According to r2SCAN, manganese cobalt gallium germanide (Mn₂Co₄GaGe) in P4/mmm, no. 123 has an energy of formation of -0.26 eV per atom.
According to r²SCAN+rVV10, C15 TiCr₂ has a volume of 13.1 Å³ per atom. Experiment gives TiCr2 (P63/mmc) a volume of 14.05 Å³/atom (diffraction).
At the G0W0 with spin-orbit coupling level, strontium lanthanum selenide (SrLa₂Se₄) in I4̄2d, no. 122 shows a calculated band gap of 3.10 eV.
At the r²SCAN+rVV10 level, Ag7Sn in Fm-3m shows a shear modulus of 31 GPa and a Young's modulus of 84 GPa.
At the r2SCAN level, the Cr-Ni-Sn compound CrNi₆Sn in P4/mmm, no. 123 shows a largest atomic moment of 2.36 μB, a magnetisation of 0.27 T, a size of the spin polarisation at Fermi level of 47 % and a lead of parallel spins over the best other order of 36 meV per magnetic atom.
According to r²SCAN+rVV10, AgCuIn2Te2Se2 in C2 has a calculated band gap of 0.23 eV.
According to r²SCANh, ordered Sr₀.₅Ca₁.₅LaAsO₆ in P1, no. 1 (remark: without LO-TO splitting) has a top optical phonon of 735 cm⁻¹.
According to phonons alone in PBEsol, with the spins held in order, at 300 K, the Fe-Pd compound Fe₃Pd₄ in C2/m, no. 12 has a phonon-limited mean free path of electrons at 300 K of 65.5 nm and a phonon-limited resistivity at 300 K of 3.15 μΩ cm.
At the r2SCAN level, magnesium hafnium nitride (MgHfN₂) in I4₁/amd, no. 141 shows an electronic permittivity by r2SCAN of 7.44.
According to r²SCAN+rVV10, Mg2ZnO3 in Immm (temperature: 300) has a lattice thermal conductivity in its best direction at 300 K by the Boltzmann equation in r2SCAN of 20.72 W/(m K), a mean lattice thermal conductivity with one isotope of each element at 300 K by the Boltzmann equation in r2SCAN of 19.07 W/(m K), a share of the heat-carrying phonons' scattering that is by four-phonon collisions at 300 K by the Boltzmann equation in r2SCAN of 9.5 %, a free path beyond which half of the heat is carried at 300 K by the Boltzmann equation in r2SCAN of 197.4 nm, a lattice thermal conductivity along a at 300 K by the Boltzmann equation in r2SCAN of 20.72 W/(m K) and a lattice thermal conductivity along b at 300 K by the Boltzmann equation in r2SCAN of 16.65 W/(m K).
At the r2SCAN level, the Li-Ba-Pb compound LiBa₄Pb₁₂ in Im3̄m, no. 229 shows a net moment of 0.00 μB per atom.
At the r2SCAN level, U3Ru4P4 in Immm shows a net moment of 0.00 μB per atom.
At the r²SCAN+rVV10, from the Fermi surface level, Sn₅SbTe₄ in I4/mmm, no. 139 shows a mean plasma frequency of 3.05 eV.
According to linear response in r²SCAN, ordered ScSe₀.₅S₀.₅ in R3̄m, no. 166 has an electron-phonon coupling λ of 0.49.
According to HSE06+D3, B₂S₂O₉ in C2, no. 5 has a volume of 10.7 Å³ per atom.
At the an independent-particle absorption spectrum (r²SCAN, shifted to HSE06's gap) level, barium manganese oxide (BaMn₆O₁₂) in C2/m, no. 12 shows a calculated height of the onset of absorption above the band gap of 0.00 eV.
At the r²SCAN+rVV10 level, Cu2HgSiSeS3 in Cm shows a net moment of 0.00 μB per atom.
At the r2SCAN level, a (111) slab of Mn-Ni compound MnNi₇ in Fm3̄m, no. 225 shows a surface energy of 2.09 J/m².
At the rev-vdW-DF2 level, Y₂C electride shows a volume of 22.5 Å³ per atom. As measured, it has a volume of 22.71 Å³/atom (diffraction).
At the r²SCAN+rVV10 level, SrCaLaBiO₆ in Pc, no. 7 shows a density of 6.44 g/cm³, an energy above competing phases of -26 meV/atom and a cohesive energy of 5.51 eV/atom.
At the r²SCAN+rVV10 level, lanthanum gold antimonide (LaAuSb₂) in P4/nmm, no. 129 shows a volume of 26.1 Å³ per atom. When it is measured, the volume is 25.66 Å³/atom (diffraction).
At the AMSET without the carriers' screening of phonons (r²SCAN's bands fitted to HSE06's, with spin-orbit coupling) level, strontium phosphide (Sr₃P₁₄) in P2₁/c, no. 14 shows a share of polar phonons in the pure crystal's scattering of electrons at 600 K of 96 %, a ratio of the best axis's peak power factor with electrons at 600 K by AMSET to the worst axis's at that doping of 5.1, a peak power factor with electrons at 600 K by AMSET along the best axis of 13.7 μW/(cm K²), a conductivity with 10¹⁹ electrons per cm³ at 600 K by AMSET of 6 S/cm and a mobility with 10¹⁹ electrons per cm³ at 600 K by AMSET of 4 cm²/(V s).
At the HSE06 level, InAlN2 in Pna21 shows a lattice thermal conductivity along a at 300 K by the Boltzmann equation in HSE06 of 52.62 W/(m K), a lattice thermal conductivity along b at 300 K by the Boltzmann equation in HSE06 of 56.39 W/(m K), a lattice thermal conductivity along c at 300 K by the Boltzmann equation in HSE06 of 55.63 W/(m K), a free path beyond which half of the heat is carried at 300 K by the Boltzmann equation in HSE06 of 596.0 nm, a mean lattice thermal conductivity with one isotope of each element at 300 K by the Boltzmann equation in HSE06 of 55.15 W/(m K) and a share of the heat-carrying phonons' scattering that is by four-phonon collisions at 300 K by the Boltzmann equation in HSE06 of 2.8 %.
According to r2SCAN, the Mn-Pd compound Mn₃Pd₅ in P4/mmm, no. 123 has a density of 9.77 g/cm³, an energy above competing phases of 24 meV/atom, a cohesive energy of 4.23 eV/atom and a states at Fermi level of 0.47 per eV per atom.
According to r2SCAN, a (111) slab of iron silicide (Fe₈Si) in I4/mmm, no. 139 has a work function of 3.89 eV.
At the G₀W₀@r²SCAN, with spin-orbit coupling where it matters, averaged at 300 K, over all directions level, bismuth gallium telluride (BiGaTe) in Pnma, no. 62 shows a mean electron mass by G0W0 of 0.176 mₑ.
According to r2SCAN, a (110) slab of Ce-Pt-Zn compound CePtZn in Pnma, no. 62 has a work function of 3.23 eV.
According to LDA, NiAs-type TiS has a volume of 13.9 Å³ per atom. Experimentally, it has a volume of 15.18 Å³/atom (diffraction).
At the HSE06 level, scandium molybdenum oxide (Sc₃MoO₆) in Ia3̄, no. 206 shows a net moment of 0.00 μB per atom.
According to r²SCAN+rVV10, a (101̄3) slab of neodymium bismuth selenide (Nd₃Bi₂Se) in P3̄m1, no. 164 has a surface energy of 0.80 J/m².
According to r2SCAN, RuAl2 in I4/mmm has a calculated band gap of 0.00 eV. Experimentally, RuAl2 (Fddd) has a band gap of 0.3 eV (polycrystal, 95% dense, Arrhenius fit of resistivity above 500 K).
According to r2SCAN, mullite-type Bi₂Al₄O₉ has a density of 6.21 g/cm³, an energy above competing phases of -27 meV/atom and a cohesive energy of 5.63 eV/atom. Measurements on it find a density of 6.12 g/cm³.